crystal; symmetry; system; functional; remark; theoretical band-gap energy [eV]; experimental value
Cu₄ZnCdSn₂S₈; C2; -; r2SCAN0; -; 2.22; -
(001)-oriented Y₂Pt surface; Pnma; 13.1 Å film; HSE06; -; 0.00; -
(110)-oriented PdTl₂F₆ surface; Fm3̄m; 12.1 Å film; HSE03; -; 3.52; -
(112̄0)-oriented ordered Rb₀.₈K₀.₂H surface; R3̄m; 6.2 Å film; LDA; -; 1.80; -
TiTaAl4; Cmcm; (010) surface, 6.1 Å film; SCAN+rVV10; -; 0.00; -
ordered Si₀.₅Ge₀.₂₅Sn₀.₂₅; Ama2; -; HLE17; -; 0.00; -
Ge₂TeS₆; C2/m; -; rev-vdW-DF2; -; 0.00; -
CdSn4Se5; I4/m; (110) surface, 13.2 Å film; HSE06; -; 0.94; -
MgAgInSe₃; Cm; -; HSE06; -; 1.22; -
orthorhombic Cr₂B; -; -; PBEsol; -; 0.00; band gap 0 eV (a metal, no gap)
(110)-oriented HgGeSb₂ surface; I4̄2d; 11.2 Å film; HSE06; -; 0.48; -
(100)-oriented Ca₃Ag₂ surface; P4/mbm; 12.0 Å film; HSE06; -; 0.00; -
Co₂NiPtCu₆; Pm; -; HSE06; doubtful: the cell isn't fully relaxed; 0.00; -
Yb2OS2; P21/c; (010) surface, 10.0 Å film; HSE06; 4f levels left out; 3.37; -
(001)-oriented AuInTe₂ surface; I4̄2m; 6.9 Å film; PBEsol; -; 1.61; -
Y₅PdTe₄; -; (110)-oriented film, about 13 Å thick (on the ordered crystal's own axes), with Se for the outermost Te; r2SCAN; -; 0.00; -
(100)-oriented YCoSb₂ surface; P4/nmm; 8.5 Å film; HSE06; -; 0.00; -
Ca₄CoNiO₆; C2/m; -; r2SCAN; doubtful: the cells may be in different spin or electronic states, so their differences needn't come from the stated change; 0.61; -
LaRhGe; I41md; (110) surface, 12.2 Å film; HSE06; -; 0.00; -
(110)-oriented AuAgIn surface; I4mm; 6.7 Å film; OFR2; -; 0.00; -
Hf₂Ni₂Ga; P4/mbm; -; HSE06; -; 0.00; -
(112̄0)-oriented HgPbO₃ surface; R3̄; 8.7 Å film; HSE06; -; 1.03; -
RuNi₃SiGe; Pm; -; MS-PBEl; -; 0.00; -
Nb₂CuAl₃; P6₃/mmc; -; HSE06; -; 0.00; -
(010)-oriented Rb₂Se₅ surface; C2/m; 8.5 Å film; MGGAC; -; 1.62; -
(010)-oriented Mg₂Zn₃S₄Se surface; Cm; 7.8 Å film; HISS+SOC; -; 4.21; -
InS; I4/mcm; -; HSE06; -; 0.74; InS (Pnnm): band gap 1.9 eV (single crystal, 300 K, optical measurements)
YGaI₄; C2/m; freestanding sheet, 2 layers; HISS; -; 2.26; -
HfNb₂P; Cmcm; -; HSE06; -; 0.00; -
ZnHg₂In₃P₃S₃; Cm; -; Hartree-Fock; -; 7.05; -
IrSbAs; P21/c; (001) surface, 5.9 Å film; HSE06; -; 0.00; bulk IrSbAs (phase not stated): band gap 0.4 eV (ceramic, approximate thermal gap, sintered sample, data up to 800 K, resistivity versus temperature)
HgAlGaTe2Se2; P1; -; r2SCAN; -; 1.46; -